DFT results

According to r²SCAN, CrAs$_2$F in P$\bar{1}$, No. 2 has a magnetic moment of 0.00 μB/atom.
According to r²SCAN+rVV10, C$_6$ON$_2$S$_4$F in Cmc2$_1$, No. 36 has a magnetic moment of 0.00 μB/atom.
At the r²SCAN level, Zr$_6$BCl$_{14}$ in Cmce, No. 64 shows a magnetic moment of 0.00 μB/atom.
At the r²SCAN+rVV10 level, Ba$_4$PtN in C2/m, No. 12 shows a magnetic moment of 0.00 μB/atom.
At the r²SCAN level, AgMgPdF$_6$ in C2/c, No. 15 shows a magnetic moment of 0.11 μB/atom.
Experimentally, Er (P63/mmc) has a saturation moment per atom of 9.1 μB (low-temperature saturation magnetization). According to r²SCAN+D4, hcp elemental erbium (remark: 4f moments left out) has a magnetic moment of 0.59 μB/atom.
According to r²SCAN, CaBi(BO$_3$)$_2$ in R$\bar{3}$, No. 148 has a magnetic moment of 0.00 μB/atom.
At the r²SCAN+U+rVV10 level, MnAuBr$_4$ in P$\bar{1}$, No. 2 shows a magnetic moment of 0.00 μB/atom.